DFT results

Q: What does PET-OMat-S (machine-learned potential) give for monoclinic ScAgSe2 (space group P2/m, monoclinic) (remark: without LO-TO splitting)?
A: The highest phonon wavenumber at q = 0 (without LO–TO splitting) is 256 cm-1.

Q: What does WC give for hexagonal ZrPtIn (space group P-62m, hexagonal)?
A: The mean atomic volume is 19.4 Å³ per atom.

Task: estimate the PET-MAD-S 1.6 (machine-learned potential) result for monoclinic Sn2Pb3S2Te3 (space group Cm, monoclinic).
Answer: shear modulus (VRH average) 15.87 GPa, modulus of elasticity (Hill average) 39.80 GPa, VRH Poisson's ratio 0.254, polycrystalline longitudinal elastic wave velocity v_l 2.628 km s⁻¹, polycrystalline shear wave velocity 1.510 km s⁻¹ and θ_D from elastic constants 158.7 K

Task: estimate the SevenNet-l3i5 (machine-learned potential) result for tetragonal Ag2CuTaTe4 (space group P-42m, tetragonal).
Answer: B_0 15 GPa

Task: estimate the r²SCAN result for tetragonal InNiSn (space group P4/nmm, tetragonal).
Answer: mean atomic volume 19.4 Å³ per atom

Task: estimate the PBEsol result for hexagonal ScZn2 (space group P6/mmm, hexagonal).
Answer: DOS within ~0.2 eV of E_F 0.693 states/eV per atom, avg. Fermi velocity v_F 4.748 10⁵ m/s, shear modulus (VRH average) 57.60 GPa, modulus of elasticity (Hill average) 141.7 GPa, elastic tensor component C11 194.8 GPa and elastic tensor component C12 48.77 GPa

Task: estimate the PET-MAD-S 1.6 (machine-learned potential) result for tetragonal HfZrNb2Ge2 (space group I4mm, tetragonal).
Answer: frequency of the lowest Γ-point optical mode (negative values denote imaginary frequencies) 94.89 cm-1

When unstrained Cu2ZnSnSe4 (I-4) is measured, the highest zone-centre phonon is 236 cm⁻¹ (powder, Raman).
Task: estimate the r²SCAN result for kesterite Cu2ZnSnSe4 (space group I-4) (-2% biaxial strain in the (001) plane) (remark: without LO-TO splitting).
Answer: highest phonon wavenumber at q = 0 (without LO–TO splitting) 232 cm-1

Task: estimate the MACE-MPA-0 (machine-learned potential) result for GaAl4Sb5 (space group I-4m2) (remark: without LO-TO splitting).
Answer: highest phonon wavenumber at q = 0 (without LO–TO splitting) 290 cm-1

Task: estimate the PBEsol result for CaPtAs2O8 (space group C2/m) (+1% biaxial strain in the (001) plane).
Answer: frequency of the lowest Γ-point optical mode (negative values denote imaginary frequencies) 67.41 cm-1, average high-frequency dielectric constant 4.316 and directionally averaged long-wavelength refractive index 2.078

Task: estimate the rVV10 result for rhombohedral Sc2SeTe2 (space group R-3m, rhombohedral) (shear strain of +1.5% between the [1-100] and [11-20] directions) (remark: without LO-TO splitting).
Answer: highest phonon wavenumber at q = 0 (without LO–TO splitting) 252 cm-1

Q: What does HSE12 give for trigonal Al3NPAs (space group P3m1, trigonal)?
A: The calculated smallest valence-to-conduction band gap at the same k-point is 0.473 eV and the harmonic average of the effective mass of holes over crystal directions is 0.297 m_0.

Task: estimate the PET-MAD-S 1.6 (machine-learned potential) result for LiNbO3-type ZnTiO3.
Answer: average κ_L at room temperature 5.218 W/(m K), κ_L perpendicular to c at room temperature 5.035 W/(m K), phonon thermal conductivity along the c-axis at room temperature 5.585 W/(m K) and orientation-averaged phonon thermal conductivity at room temperature for isotopically pure material 5.261 W/(m K)

Task: estimate the BEEF-vdW result for hexagonal Lu4SnC2P (space group P-6m2, hexagonal).
Answer: mean atomic volume 19.7 Å³ per atom

Q: What does PBEsol give for monoclinic Sr2Hf2ZrO8 (space group C2/m, monoclinic)?
A: The B_0 is 116 GPa.

Task: estimate the vdW-DF-cx result for hexagonal Hf3NbC2N2 (space group P-6m2, hexagonal).
Answer: DOS within ~0.2 eV of E_F 0.238 states/eV per atom

Task: estimate the N12 result for tetragonal VTa2Mo (space group P4/mmm, tetragonal) (remark: without LO-TO splitting).
Answer: highest phonon wavenumber at q = 0 (without LO–TO splitting) 281 cm-1

Q: What does OFR2 give for CoPdPt2N (space group P4/mmm)?
A: The magnetic moment is 0.37 μB/atom.

Q: What does vdW-DF3-opt2 give for Cu6Se3S (space group R3)?
A: The DOS within ~0.4 eV of E_F is 0.668 states/eV per atom and the E_mix (ref. Cu3S2 and Cu3Se2, both R32) is 3.041 meV atom⁻¹.

Q: What does SCAN give for AlB2-type VB2?
A: The DOS within ~0.2 eV of E_F is 0.381 states/eV per atom and the avg. Fermi velocity v_F is 5.083 10⁵ m/s.

Task: estimate the BEEF-vdW result for monoclinic AlZn (space group Cm, monoclinic) (same cell size and shape as AlCu).
Answer: DOS within ~0.2 eV of E_F 0.338 states/eV per atom

Task: estimate the SevenNet-0 (machine-learned potential) result for orthorhombic AlGa2B2P5 (space group Imm2, orthorhombic).
Answer: mean atomic volume 16.7 Å³ per atom

Task: estimate the HSE06 result for monoclinic AlIn2BNP3 (space group Cm, monoclinic).
Answer: E_form -0.18 eV/atom

Task: estimate the r²SCAN+rVV10 result for cubic RuPt (space group Pm-3m, cubic).
Answer: calculated band gap E_g 0.00 eV

Experiment gives ZnS (F-43m) a highest zone-centre phonon of 278 cm⁻¹ (at 16 K, by Raman scattering).
Task: estimate the PBEsol result for 6H-ZnS (space group P6_3mc, hexagonal) (remark: without LO-TO splitting).
Answer: highest phonon wavenumber at q = 0 (without LO–TO splitting) 338 cm-1

Task: estimate the PET-MAD-S 1.6 (machine-learned potential) result for MgZr2Cu (space group P4mm).
Answer: frequency of the lowest Γ-point optical mode (negative values denote imaginary frequencies) 115.9 cm-1

Q: What does MS2 give for trigonal NbMoSeTe3 (space group P3m1, trigonal)?
A: The DOS within ~0.2 eV of E_F is 0.565 states/eV per atom.

Task: estimate the LDA result for orthorhombic GaAlTeS2 (space group Cmc2_1, orthorhombic).
Answer: harmonic average of the effective mass of holes over crystal directions 0.363 m_0

Q: What does WC give for cubic Y2Sc6N (space group Fm-3m, cubic)?
A: The DOS within ~0.2 eV of E_F is 1.627 states/eV per atom.

Q: What does Stillinger-Weber (force field) give for tetragonal CdZn2S3 (space group I-4m2, tetragonal) ((001) plane strained biaxially by +2.25%, remaining dimensions unchanged)?
A: The strain energy is 11.74 meV atom⁻¹ and the direction-averaged in-plane stress σ_ip (positive for tension) is 3.741 GPa.

Q: What does MS0 give for tetragonal La2SbTe (space group P4/mmm, tetragonal)?
A: The E_form is -1.55 eV/atom.

Q: What does r²SCAN give for TaWNi (space group Ima2)?
A: The calculated band gap E_g is 0.00 eV.